{"formula": "SnSSe", "sg": "P6₃mc", "case": "under biaxial strain of -1.5% in the (0001) plane", "xc": "PBE0@PBE", "calculated band gap [eV]": 1.89, "measured": "SnSSe (alloy, P-3m1): band gap = 1.59 eV (nanostructure, diffuse reflectance)"}
{"formula": "WMo₃O₁₂", "sg": "Pm", "case": "under biaxial strain of -1% in the (001) plane", "xc": "HSE06@PBE", "calculated band gap [eV]": 2.74}
{"formula": "cubic SrSnO₃", "xc": "HSE06", "calculated band gap [eV]": 3.12, "measured": "SrSnO3 (Pnma): optical gap = 4.1 eV (roughly, an indirect gap, at an unstated temperature)"}
{"formula": "CuAu-ordered AlGaAs2", "sg": "P-4m2", "case": "+3% biaxial strain in the (110) plane", "xc": "GW (G₀W₀@LDA)", "calculated band gap [eV]": 0.83}
{"formula": "Sc₂Ge₂Te₅", "sg": "P3̄m1", "case": "under biaxial strain of +2.4% in the (0001) plane", "xc": "HSE06", "calculated band gap [eV]": 1.02}
{"formula": "NdCd", "sg": "Pm3̄m", "case": "under biaxial strain of +1% in the (110) plane", "xc": "PBE", "calculated band gap [eV]": 0.00}
{"formula": "AgSb3", "sg": "Pm-3m", "xc": "r2SCAN+D3(BJ)", "calculated band gap [eV]": 0.00}
{"formula": "Rb2CsScF6", "sg": "I4/m", "case": "+2.4% biaxial strain in the (110) plane, other dimensions held", "xc": "PBEsol", "calculated band gap [eV]": 5.85}
{"formula": "HgNCl", "sg": "P2₁/c", "case": "pressurized to 4 GPa", "xc": "AM05", "calculated band gap [eV]": 0.91}
{"formula": "Al₂PAs", "sg": "Pmn2₁", "case": "under biaxial strain of +0.8% in the (001) plane", "xc": "HSE06", "calculated band gap [eV]": 2.35}
{"formula": "KCuF₂", "sg": "P4/mmm", "xc": "optB88-vdW", "calculated band gap [eV]": 0.00}
{"formula": "MgY₂Se₄", "sg": "P6̄m2", "xc": "HSE06", "calculated band gap [eV]": 2.39}